{"compound": "wolframite indium tantalate", "space_group": "P2/c, no. 13", "system": "(010)-oriented surface, 11.6 Å film", "method": "GGA-PBEsol", "ionization energy [eV]": 7.04}
{"compound": "HfZrSe4", "space_group": "I-4m2", "system": "(100) surface, 10.5 Å film", "method": "GGA-PBEsol", "ionization energy [eV]": 5.78}
{"compound": "hexagonal cadmium sulphide", "space_group": "P63/mmc, no. 194", "system": "(10-10)-oriented surface, 6.6 Å film", "method": "GGA-PBEsol", "ionization energy [eV]": 5.65, "measured": "CdS (P63mc): ionisation energy 7.26 eV (photoemission)"}
{"compound": "rhombohedral carbon", "space_group": "R-3, no. 148", "system": "(10-11)-oriented surface, 13.4 Å film, hydrogen-capped", "method": "WC", "ionization energy [eV]": 3.84}